First-principles data

orthorhombic MoIr (space group No. 51); r²SCAN (remark: doubtful: two programs disagree under PBEsol); refractive index at 589 nm 4.646; extinction coefficient at 589 nm 4.207; extinction coefficient at 193 nm 2.809
rhombohedral Pb4MgS2Se3 (space group No. 166); PET-OMat-S (machine-learned potential); shear modulus (Hill average) 23.96 GPa; Young's modulus (Hill average) 62.00 GPa; elastic constant C11 75.12 GPa; elastic constant C12 31.39 GPa; elastic constant C13 40.18 GPa; elastic constant C33 78.11 GPa
Fe2CoNi (space group P4/mmm); SevenNet-0 (machine-learned potential); formation energy -0.04 eV per atom
monoclinic Ba4Ru2SO7 (space group No. 12); GGA-PBEsol; lowest optical phonon at the zone centre (negative if imaginary) -70.40 cm⁻¹
BiInO3 (space group Pnma); SevenNet-l3i5 (machine-learned potential); volume 14.2 Å³ per atom; vs expt.: volume = 13.99 Å³/atom (diffraction)
trigonal HfCuF6 (space group No. 147); GGA-PBEsol; volume 13.8 Å³ per atom
D019 WCo3, biaxial ε∥ = +2.4%, (0001) plane; MS-PBEl; density of states within about 0.2 eV of the Fermi level 0.657 states/eV per atom; spin polarisation near the Fermi level -2.50 %; largest spin moment on one atom 0.467 μB
tetragonal BaAg2SbSi (space group No. 107), keeping the BaAg2GeSi lattice; r²SCAN; density of states within about 0.2 eV of the Fermi level 0.272 states/eV per atom
rhombohedral KRhSe2 (space group No. 166), -1% axial strain in the [0001] direction; HSE; calculated smallest direct gap 1.946 eV; energy relative to the unstrained cell 0.472 meV/atom; uniaxial stress, positive in tension -0.620 GPa
trigonal In3Al3P4As2 (space group No. 156), biaxial ε∥ = +2%, (0001) plane; GGA-PBEsol; calculated band gap 0.89 eV
HfPdSi (space group Pnma); r²SCAN; volume 16.0 Å³ per atom; vs expt.: volume = 16.05 Å³/atom (diffraction)
cubic CoNi3Se4 (space group No. 215), -1.5% (110) biaxial strain, out-of-plane dimension fixed; DFT-LDA; energy relative to the unstrained cell 3.136 meV/atom; mean in-plane stress, positive in tension -1.993 GPa